Formula; Symmetry; Case; Theory; Remark; Result; measured
hexagonal LuAl3; P63/mmc; Zn at the Al position, 1 of 18 replaced; DFT-r2SCAN; -; "lattice constant a 6.079 Å; lattice constant c 4.585 Å; mean distance from the doped site to its 12 nearest neighbours 2.942 Å; change in volume per atom -0.322 %"; -
hexagonal CsCoCl3; P63/mmc; -; DFT (LDA); -; largest spin moment on one atom 2.479 μB; ordered moment 3.11 μB (single crystal, for Co, neutron diffraction)
NiAs-type VP; -; -; SevenNet-0 (machine-learned potential); -; energy of formation -0.83 eV/atom; formation enthalpy -255.2 kJ/mol (298 K)
(111)-oriented L12 Au3Ni surface; Pm-3m; d_slab = 6.9 Å; DFT-PBEsol; doubtful; density of states within about 0.2 eV of the Fermi level 0.721 states/eV per atom; -
monoclinic WMo2S6; Cm; two-dimensional (2D) nanosheet, 2-layer stack; PBE+D3(BJ); -; "mean distance to the nearest neighbour 2.403 Å; height between the outermost atoms 9.170 Å; mean spacing of the layers 6.033 Å"; -
rhombohedral BiScO3; R3c; Mn at the Sc position, 1 of 6 replaced; DFT-PBE; -; "net spin moment of the cell 4 μB; largest spin moment on one atom 3.153 μB"; -
Al2GaP2As; P3m1; neutral Ga vacancy, 24-atom cell; DFT-PBE; -; "mean outward shift of the defect site's first shell of neighbours -0.171 Å; largest shift of a host atom 0.199 Å"; -
Al4Te2SeS; -; two-dimensional (2D) nanosheet; PBE0@PBE; -; electron affinity 3.36 eV; -
(100)-oriented monoclinic HfTiGeSi3 surface; C2; d_slab = 4.3 Å; DFT-PBEsol; -; density of states within about 0.2 eV of the Fermi level 0.627 states/eV per atom; -
PbS; P63mc; (10-10) surface, 3.6 Å film; DFT-HSE06; -; computed smallest direct gap 1.427 eV; bulk PbS (rocksalt, Fm-3m): smallest direct gap 0.41 eV (300 K, direct)
(11-20)-oriented trigonal InGaP2 surface; P3m1; d_slab = 10.0 Å; r²SCAN+D3(BJ); -; surface energy 0.78 J/m2; -
dhcp Al; P63/mmc; -; DFT-PBEsol; doubtful; density of states within about 0.4 eV of the Fermi level 0.445 states/eV per atom; -
monoclinic MgZnSi2N4; Pc; neutral Si vacancy (site 1 of 2), supercell of 32 atoms; PBEsol+U; doubtful: the moment doesn't fit the electron count, so bands are partly filled on this k-mesh; "net spin moment of the cell 2.818 μB; largest spin moment on one atom 0.496 μB"; -
testibiopalladite (PdSbTe); -; (001)-oriented surface, d_slab = 6.6 Å; DFT-r2SCAN; -; electron affinity 4.72 eV; -
monoclinic Hf2P3I3; Pm; two-dimensional (2D) nanosheet, 1L; DFT-PBE; -; density of states within about 0.2 eV of the Fermi level 0.242 states/eV per atom; -
TiAu4; C2/m; -; DFT-r2SCAN; doubtful; density of states within about 0.4 eV of the Fermi level 0.450 states/eV per atom; -
(11-20)-oriented trigonal InGaPSb surface; P3m1; d_slab = 8.5 Å; DFT-PBE; -; ionization energy 4.84 eV; -
rhombohedral MgCdZn3O5; R3m; Ga at the Cd position, 1 of 4 replaced; DFT-PBE; -; substitution energy -1.77 eV; -
(11-20)-oriented rhombohedral AlIr surface; R-3m; d_slab = 5.6 Å; PET-MAD-S 1.6 (machine-learned potential); -; surface energy 2.31 J/m2; -
(11-20)-oriented h-WO3 surface; P6/mmm; d_slab = 8.6 Å; DFT-PBE; -; ionization energy 6.81 eV; -
rhombohedral GeS; R3m; -; DFT-PBE; -; computed band gap 0.48 eV; GeS (phase not stated): band gap 1.65 eV (direct)
Li2InGaO4; P-3m1; -; DFT-r2SCAN; -; computed band gap 2.48 eV; -
tetragonal Cd; I4/mmm; -; DFT-PBEsol; -; "density of states within about 0.2 eV of the Fermi level 0.298 states/eV per atom; mean Fermi velocity 14.59 10⁵ m/s"; -
rhombohedral Au3AsS3; R3c; Pb at the As position, 1 of 4 replaced; TPSS; -; "computed widest gap near the Fermi level 1.081 eV; computed gap between filled and empty levels 0.000 eV"; -
cubic CuAlCr4S8; F-43m; neutral S vacancy (next to 3 Cr and 1 Cu), supercell of 28 atoms; DFT-PBE; -; "mean outward shift of the defect site's first shell of neighbours 0.207 Å; largest shift of a host atom 0.528 Å"; -
Ag3Sn; -; (100)-oriented film, ~7 Å thick, outermost Ag replaced by Cu; DFT-PBEsol; -; work function 4.52 eV; -
antifluorite Rb2Se; Fm-3m; -; DFT-PBEsol; -; mean electron mass 0.31 m_e; -
15R-ZnS; R3m; -; PBE+D3; -; computed band gap 2.24 eV; ZnS (phase not stated): band gap 3.8 eV (n-type)
(111)-oriented cubic Ru3Sb surface; Pm-3m; d_slab = 6.8 Å; RPBE; doubtful: it includes the strain energy of another functional's geometry; surface energy 0.98 J/m2; -
PbSnZnSe3; P3m1; -; rev-vdW-DF2; -; "lattice constant a 4.117 Å; lattice constant c 10.38 Å"; -
monoclinic Mo3S4Se2; Cm; two-dimensional (2D) nanosheet, 1L; PBE+D3(BJ); -; electron affinity 3.93 eV; -
InAl3As2Sb2; Pm; -; DFT (LDA); -; hole mass (harmonic mean over directions) 0.179 m_e; -